{"formula": "LiNiRhSb(101) slab", "sg": "P4/nmm, tetragonal", "case": "spin polarisation off", "xc": "GGA-PBEsol", "WF [eV]": 3.22}
{"formula": "Zn4Te3Se", "sg": "P-43m", "xc": "r2SCAN+rVV10", "atomic volume [Å³/atom]": 26.6}
{"formula": "Li2Ti3Pd2AgIn3(011) slab", "sg": "Imm2, orthorhombic", "xc": "r2SCAN meta-GGA", "remark": "may be polar", "surface formation energy [J/m^2]": 1.21}
{"formula": "Ba2BiAlTe5", "sg": "Pnma, orthorhombic", "xc": "r2SCAN meta-GGA", "mass density [g/cc]": 5.63, "energy relative to competing phases [meV/atom]": 0, "cohesion energy [eV/atom]": 3.57}
{"formula": "VSbO4", "sg": "P21/m", "xc": "r2SCAN+rVV10", "bulk modulus [GPa]": 29}
{"formula": "AgIn3Sb2Te2", "sg": "P-4m2, tetragonal", "xc": "HSEsol", "ΔE_f [eV/atom]": -0.28}
{"formula": "CrO2", "sg": "I4/m, tetragonal", "xc": "r2SCAN meta-GGA", "atomic volume [Å³/atom]": 11.6, "measured": "CrO2 (P42/mnm): volume 9.50 Å³/atom (diffraction)"}
{"formula": "Cu2ZnTiS4", "sg": "I-4, tetragonal", "xc": "r2SCAN meta-GGA", "magnetic moment per atom [μB per atom]": 0.00}
{"formula": "ErGa6(212) slab", "sg": "P4/nbm, tetragonal", "xc": "r2SCAN meta-GGA", "WF [eV]": 4.28}
{"formula": "Nd7Mo7O30", "sg": "R-3, rhombohedral", "case": "temperature: 300", "xc": "Boltzmann equation in r2SCAN+U", "remark": "without scattering by spins", "mean phonon thermal conductivity κ_ph at 300 K calculated using r2SCAN with a Hubbard U correction [W/mK]": 1.80, "smallest principal value of the lattice thermal conductivity tensor at 300 K from the Boltzmann transport equation with r²SCAN+U [W/mK]": 1.79, "r2SCAN+U Boltzmann-transport phonon thermal conductivity anisotropy factor (highest/lowest direction) at T = 300 K": 1.03}
{"formula": "KVCl6", "sg": "I-4, tetragonal", "xc": "HSE06 hybrid DFT", "calculated band gap [eV]": 1.90}
{"formula": "KMnZrF7", "sg": "C2/m", "xc": "r2SCAN+U+rVV10", "atomic volume [Å³/atom]": 14.2}
{"formula": "Ba4SrCo2N4", "sg": "P21/c, monoclinic", "case": "temperature: 300", "xc": "Boltzmann equation in r2SCAN", "remark": "without scattering by spins", "κ_l,avg (300 K, phonon BTE, r2SCAN) [W/mK]": 0.82, "smallest eigenvalue of the κ_L tensor at 300 K (r2SCAN-BTE) [W/mK]": 0.67, "lattice thermal conductivity anisotropy ratio κ_max/κ_min at 300 K (BTE, r2SCAN)": 1.43}
{"formula": "W2O5", "sg": "Pba2", "case": "temperature: 300", "xc": "Boltzmann equation in r2SCAN+U", "remark": "without scattering by spins", "Tr(κ_ph)/3 at 300 K from the phonon Boltzmann equation at the r2SCAN+U level [W/mK]": 13.07, "lattice thermal conductivity along the least conductive direction at 300 K (r2SCAN+U) [W/mK]": 11.92, "κ_lat anisotropy (most conductive over least conductive direction) at T = 300 K calculated with r2SCAN+U": 1.3}
{"formula": "Ti5O9(SO4)", "sg": "P-1, triclinic", "xc": "HSE06, of the electrons alone, at long wavelengths", "RI": 2.057, "optical anisotropy Δn": 0.269}
{"formula": "BaYbFe6Pt2Sb24", "sg": "R-3", "case": "temperature: 300", "xc": "r2SCAN meta-GGA", "phonon thermal conductivity along the c axis at 300 K from r2SCAN Boltzmann transport calculations [W/mK]": 1.46}
{"formula": "Y3CNS(01-13) slab", "sg": "P3m1, trigonal", "xc": "r2SCAN meta-GGA", "surface formation energy [J/m^2]": 1.17}
{"formula": "marcasite-type RuTe2", "case": "temperature: 300, bands: hse06, carriers: electrons, doping: 19", "xc": "perturbation theory (r2SCAN)", "ε_∞ (AMSET input)": 17.7}
{"formula": "MgCd3", "sg": "Pm-3m", "case": "(211) surface", "xc": "r2SCAN meta-GGA", "surface formation energy [J/m^2]": 0.59}
{"formula": "Y6Bi5Te7", "sg": "Pccm, orthorhombic", "xc": "r2SCAN+rVV10", "ΔE_f [eV/atom]": -1.24}
{"formula": "LaBN2", "sg": "P21, monoclinic", "xc": "r2SCAN+rVV10", "ΔE_f [eV/atom]": -1.57}
{"formula": "Cu2In3Sn", "sg": "R3m, rhombohedral", "xc": "r2SCAN, from the Fermi surface", "⟨ω_p⟩ [eV]": 7.58}
{"formula": "Ga2OF4(110) slab", "sg": "Cc, monoclinic", "xc": "GGA-PBEsol", "remark": "may be polar", "surface formation energy [J/m^2]": 0.77}
{"formula": "Ta3Nb3V2Ir8Ge8", "sg": "Pmm2, orthorhombic", "xc": "r2SCAN meta-GGA", "atomic volume [Å³/atom]": 17.5}
{"formula": "HfTe", "sg": "P-6m2", "xc": "r2SCAN meta-GGA", "magnetic moment per atom [μB per atom]": 0.00}
{"formula": "Mn4N3", "sg": "I4/mmm", "case": "(001) surface", "xc": "r2SCAN meta-GGA", "surface formation energy [J/m^2]": 1.12}
{"formula": "Sr3Ru2Sb4O18", "sg": "P-31m, trigonal", "xc": "r2SCAN meta-GGA", "mass density [g/cc]": 5.34, "energy relative to competing phases [meV/atom]": 1, "cohesion energy [eV/atom]": 4.85}
{"formula": "BeSeO4", "sg": "C2221", "xc": "r2SCAN+rVV10", "ΔE_f [eV/atom]": -1.46, "measured": "BeSeO4 (phase not stated): formation enthalpy -890.36 kJ/mol (298.15 K)"}
{"formula": "fergusonite LuNbO4", "sg": "C2/c", "xc": "r2SCAN meta-GGA", "calculated band gap [eV]": 4.09}
{"formula": "AgHgInSe3", "sg": "C2221, orthorhombic", "xc": "r2SCAN+rVV10", "magnetic moment per atom [μB per atom]": 0.00}
{"formula": "Ba2ZrTe2Se2", "sg": "Pbam, orthorhombic", "xc": "r2SCAN+rVV10", "ΔE_f [eV/atom]": -1.85}
{"formula": "LiInGaGeSb", "sg": "R3m, rhombohedral", "xc": "r2SCAN+rVV10", "mass density [g/cc]": 5.32, "cohesion energy [eV/atom]": 3.08, "D(E_F) [per eV per atom]": 0.002}